Simulation summary

rVV10 gives rutile GeO₂ a lattice constant a of 4.501 Å and a lattice constant c of 2.937 Å. As measured, it has a = 4.4, c = 2.87 Å (C4 (rutile) type). HSE06+D3 predicts that diamond-cubic Ge (Fd-3m) has a lattice constant a of 5.619 Å. In the lab, it shows a = 5.658 Å (diamond cubic, high purity). PBE0 gives BaMn₂As₂ (I4/mmm, No. 139) a theoretical band gap of 1.7 eV. As measured, it has a band gap of 0.86 eV (single crystal, infrared transmission). PBE+D3 gives CeRh₃ (Pm3̄m, No. 221) a volume of 16 Å³/atom. In experiments on it, the volume is 16.28 Å³/atom (diffraction). revTPSS predicts that rutile MnF₂ has a formation energy of -2.3 eV/atom. In experiments on it, the formation enthalpy is -190 kcal/mol (298 K). HSE06+D3 predicts that ErAu₂ (I4/mmm, No. 139) has a formation energy of -0.9 eV/atom. BEEF-vdW predicts that ZrCl₃ (P6₃/mcm, No. 193) has a net magnetic moment of 0.0 μB/atom. B3LYP gives δ-NaAsSe₂ (geometry optimized at the r²SCAN+rVV10 level) a theoretical band gap of 2.1 eV. When NaAsSe2 (Pc) is measured, the band gap is 1.75 eV (powder, optical absorption edge). HSEsol gives NiWO4 (P2/c) (remark: of the electrons alone, at long wavelengths) a refractive index of 2.24 and a birefringence of 0.119. RPBE gives cubic Laves phase GdFe₂ a net magnetic moment of 1.1 μB/atom. In the lab, it shows a saturation moment per atom of 1.12 μB (C15). revPBE+D3 gives alpha-La₂S₃ a volume of 24 Å³/atom. Measurements on it find a volume of 25.78 Å³/atom (diffraction). revPBE predicts that antifluorite Be2B (Fm-3m) has a bulk modulus of 142 GPa. In the lab, it shows a bulk modulus of 124 GPa (298 K, adiabatic). revPBE+D3 gives hexagonal Sc₃In a volume of 22 Å³/atom. As measured, Sc3In (P63/mmc) has a volume of 23.13 Å³/atom (diffraction). LDA predicts that BaSm₂CuO₅ (Pnma, No. 62) has a formation energy of -2.9 eV/atom. revPBE+D3 gives K₂ZnSn₂Se₆ (P4/ncc, No. 130) a formation energy of -0.7 eV/atom. LDA gives ZrS3 (P21/m) a highest phonon at Γ with LO-TO splitting of 509 cm⁻¹. PBEsol predicts that TbScO₃ (Pnma, No. 62) has a formation energy of -3.6 eV/atom. rVV10 predicts that tetragonal LiLuF₄ has a lattice constant a of 5.155 Å and a lattice constant c of 10.658 Å. In experiments on it, a = 5.132, c = 10.59 Å (scheelite type). HSE06+D3 gives B1 HfC a bulk modulus of 261 GPa. As measured, it has a bulk modulus of 241 GPa (298 K). mBJ predicts that Cs2AgVS4 (Fddd) (on the r2SCAN+rVV10 structure) has a theoretical band gap of 1.8 eV. vdW-DF-cx gives HgCl₂ (Pnma, No. 62) a volume of 27 Å³/atom. As measured, it has a volume of 27.37 Å³/atom (diffraction). AM05 gives grossite (CaAl₄O₇) a theoretical band gap of 4.2 eV. HSE06 gives erlichmanite (OsS₂) a volume of 15 Å³/atom. In the lab, OsS2 (Pa-3) shows a volume of 14.79 Å³/atom (diffraction). rVV10 gives Yb₂Ni₁₂P₇ (P6̄, No. 174) a lattice constant a of 9.130 Å and a lattice constant c of 3.699 Å. Measurements on Yb2Ni12P7 (P-6) find a = 9.051, c = 3.658 Å (diffraction). rVV10 predicts that Fe₂MnGa (Fm3̄m, No. 225) (remark: in its own antiferromagnetic order) has a net magnetic moment of 0.0 μB/atom. HSE06+D3 predicts that KF (Fm3̄m, No. 225) has an electronic permittivity of 1.91. Measurements on it find an electronic permittivity of 1.85 (square of refractive index). LDA predicts that C15 ZrFe₂ has a bulk modulus of 206 GPa. When it is measured, the bulk modulus is 148.2 GPa (longitudinal and transverse sound velocities). PBE gives C14 ScMn₂ a lattice constant a of 4.875 Å and a lattice constant c of 8.171 Å. When it is measured, a = 5.03, c = 8.19 Å (MgZn2 type (C14)). r2SCAN+rVV10, with HSE06's ε∞ gives orthoferrite TmFeO₃ a static dielectric constant of 27. r2SCAN gives monoclinic La₂Ti₂O₇ a lattice constant a of 7.798 Å, a lattice constant b of 5.577 Å, a lattice constant c of 13.094 Å and a cell angle β of 98.59 degrees. Measurements on La2Ti2O7 (P21) find a = 7.81, b = 5.55, c = 13.02 Å (X-ray diffraction, on the paper's own axes). PBE+D3 gives rhombohedral Sb₂Te₃ (R3̄m, No. 166) a longitudinal speed of sound of 3.33 km/s, a transverse speed of sound of 1.96 km/s and a Debye temperature of 196 K. In experiments on Sb2Te3 (R-3m), the longitudinal speed of sound is 2900 m/s (bulk reference value), the transverse speed of sound is 1.75 km/s (polycrystal, 300 K, resonant ultrasound) and the Debye temperature is 160 K. vdW-DF2 predicts that α-Fe2O3 (R-3c) has an elastic constant C33 of 235 GPa, an elastic constant C44 of 51.0 GPa and an elastic constant C66 of 67.2 GPa. When it is measured, the C33 is 299.2 GPa (single crystal, 298 K, ultrasonic), the C44 is 85.69 GPa (hematite, single crystal, 298 K) and the C66 is 93.5 GPa (hematite, single crystal).